Calculated properties

1. rock-salt SrSe: GW (G0W0@LDA) calculated bandgap energy 3.43 eV [experimental value: band gap = 3.81 eV (single crystal, optical spectra)]
2. Lu2Ge2O5 in P-3m1, no. 164: HSE06@PBE calculated bandgap energy 1.63 eV
3. WCoNiSi6 in I4mm, no. 107, pressurized to 6 GPa: SevenNet-0 (machine-learned potential) cell volume per atom 13.5 Å3/atom
4. Co4CdB4Pb in Cmmm, no. 65: DFT (PBE) cell volume per atom 11.2 Å3/atom
5. gray antimony (Sb), -2% (0001) biaxial strain: DFT (PBE) (remark: doubtful) DOS near E_F (about ±0.2 eV) 0.127 states/eV per atom
6. GeSi3O8 in Cmmm, no. 65, -0.5% (001) biaxial strain: DFT (PBEsol) total energy per atom referenced to zero strain 0.745 meV/atom, average in-plane normal stress (+ tensile, − compressive) -2.444 GPa
7. YNbSi4 in I4/mmm, no. 139: MACE-MPA-0 (machine-learned potential) formation energy per atom -0.10 eV/atom
8. SrSnS3 in R3m, no. 160, pressurized to 3 GPa: GW (G0W0@PBEsol) calculated bandgap energy 0.59 eV
9. TiSnS2Se2 in P3m1, no. 156: rev-vdW-DF2 formation energy per atom -0.83 eV/atom
10. NaV2O5 in Pmn2_1, no. 31: PBE+U formation energy per atom -2.41 eV/atom
11. WMo3S8 in P-6m2, -1.5% uniaxial strain along [11-20]: DFT-LDA m_h* (harmonic average over directions) 0.749 m_0
12. Mo2FeB2 in P4/mbm, no. 127: PBEsol+SOC calculated bandgap energy 0.00 eV
13. CrBiMoSb3 in Pm, +2.4% uniaxial strain along [100]: DFT (PBEsol) magnetization M 0.60 μ_B/atom
14. Y6ScInN8 in R-3m: PET-OMat-S (machine-learned potential) lowest Γ-point phonon frequency excluding acoustic modes (imaginary reported as negative) 52.49 cm^-1
15. Na4Ni3ZnF12 in Im-3m, no. 229: PBE+U largest atomic spin magnetic moment 1.840 μB
16. CoAu5Cu4 in Imma: DFT (PBE) unit-cell edge length a 3.697 angstrom, b-axis length 4.005 angstrom, c 40.48 angstrom
17. Cu3Au3Sn2 in P-6m2, no. 187, -0.8% (10-10) biaxial strain: DFT (PBEsol) DOS near E_F (about ±0.2 eV) 0.267 states/eV per atom, total energy per atom referenced to zero strain 0.315 meV/atom, average in-plane normal stress (+ tensile, − compressive) -0.496 GPa
18. CaF2-type NiSi2, -2.4% strain along the [001] axis, no transverse cell relaxation: DFT-LDA lowest Γ-point phonon frequency excluding acoustic modes (imaginary reported as negative) 325.4 cm^-1
19. Ge3C in P3m1: DFT (PBE) formation energy per atom 0.57 eV/atom
20. NaCl-type SnAs: PET-OMAD-S (machine-learned potential) bulk elastic modulus 69 GPa
21. W4SSe7 in P3m1: PBE+D3(BJ) unit-cell edge length a 3.264 angstrom, c 25.42 angstrom, ρ_calc 9.349 g/cm^3, average distance from each atom to its closest neighbor 2.515 angstrom, smallest first-neighbour distance of selenium 2.533 angstrom, distance from Se to its farthest first-shell neighbor 2.540 angstrom
22. SnSSe in Cm, no. 8: PBE+D3(BJ) cell volume per atom 24.0 Å3/atom
23. LiNiMo2O8 in C2/c, no. 15: PBE+U cell volume per atom 11.2 Å3/atom
24. 6H-BaTiO3: DFT (PBE) calculated bandgap energy 1.83 eV [experimental value: BaTiO3 (tetragonal, P4mm): band gap = 3.2 eV (approximate)]
25. KLiH2S2 in P-4m2, at 4 GPa: GW (G0W0@LDA) calculated direct gap E_g,dir 5.009 eV
26. Ni: DFT (r2SCAN) bulk elastic modulus 218 GPa [experimental value: bulk modulus = 186 GPa (isothermal)]
27. ScZrPt4 in F-43m, no. 216: rSCAN DOS near E_F (about ±0.2 eV) 0.665 states/eV per atom
28. Hf2Au in I4/mmm, no. 139: DFT (PBEsol) cell volume per atom 19.8 Å3/atom [experimental value: volume = 20.19 Å³/atom (diffraction)]
29. LaMnSi in P4/nmm, no. 129, FM: DFT (PBEsol) magnetization M 0.60 μ_B/atom [experimental value: LaMnSi (PbFCl type, P4/nmm): saturation moment per atom = 0.08 μB]
30. L12 Pd3Fe in Pm-3m, +2.4% biaxial strain in the (001) plane: MEAM (force field) total energy per atom referenced to zero strain 6.740 meV/atom, average in-plane normal stress (+ tensile, − compressive) 2.996 GPa
31. WVS2Te2 in P3m1, no. 156, +4.5% (0001) biaxial strain: PBE+D3(BJ) Fermi-level density of states 0.435 states/eV per atom, spin polarization ratio near the Fermi energy -72.50 %, largest atomic spin magnetic moment 0.677 μB, total energy per atom referenced to zero strain 46.04 meV/atom, average in-plane normal stress (+ tensile, − compressive) 7.705 GPa
32. 10H-SiC in P3m1, no. 156, +3.6% (0001) biaxial strain: MEAM (force field) cell volume per atom 11.0 Å3/atom [experimental value: unstrained SiC (P3m1): volume = 10.34 Å³/atom (diffraction)]